First-principles data

Task: estimate the r2SCAN+rVV10 result for intermetallic Ti3RePt2 [P4/mmm].
Answer: V/N 15.3 Å^3/atom

Q: What does DFT-PBEsol give for Ba2CN2BrI [Cm]?
A: The V/N is 27.7 Å^3/atom.

Q: What does hybrid DFT (HSE06) give for cesium rhodium sulfide (CsRhS2) [Immm]?
A: The V/N is 29.8 Å^3/atom.

Task: estimate the MS1 result for calcium palladium oxide (CaPdO3) [P63mc].
Answer: V/N 13.7 Å^3/atom

Q: What does AM05 give for NaIBr2 [C2/m]?
A: The V/N is 39.6 Å^3/atom.

Q: What does hybrid DFT (HSE06) give for La2PtCuGe2 [P-6m2]?
A: The V/N is 22.8 Å^3/atom.

Q: What does DFT (r2SCAN) give for 2H-CuAlO2 [P63/mmc] (-1.5% [1-100] uniaxial strain)?
A: The V/N is 9.8 Å^3/atom.
Experiment gives unstrained CuAlO2 (P63/mmc) a volume of 9.99 Å³/atom (diffraction).

Q: What does r2SCAN+rVV10 give for lead tin oxide (PbSnO3) [R3m]?
A: The V/N is 13.7 Å^3/atom.
Experiment gives PbSnO3 (Fd-3m) a volume of 15.39 Å³/atom (diffraction).

Q: What does hybrid DFT (HSE06) give for potassium barium strontium antimonide (K2BaSrSb2) [P-4m2]?
A: The V/N is 44.7 Å^3/atom.

Q: What does DFT (r2SCAN) give for titanium nitride (Ti2N) [Cmcm]?
A: The V/N is 12.2 Å^3/atom.
Measurements on Ti2N (I41/amd) find a volume of 12.58 Å³/atom (diffraction).

Q: What does r2SCAN+rVV10 give for ordered Cs2Te0.5Se0.5 [P4/mmm]?
A: The V/N is 53.4 Å^3/atom.

Q: What does PET-OMat-S (machine-learned potential) give for BeZnGe2N4 [I-4] (at 3 GPa)?
A: The V/N is 10.4 Å^3/atom.

Q: What does r2SCAN+D3(BJ)-ATM give for CuBO2 [I-42d]?
A: The V/N is 8.0 Å^3/atom.

Q: What does SCAN+rVV10 give for ZrAuZn4 [P6/mmm]?
A: The V/N is 15.4 Å^3/atom.

Task: estimate the rMS-RPBEl result for CaLaPd [I4mm].
Answer: V/N 30.6 Å^3/atom

Q: What does DFT (r2SCAN) give for intermetallic MgAgAl4 [C2/m] (biaxial ε∥ = +1.6%, (001) plane)?
A: The V/N is 17.3 Å^3/atom.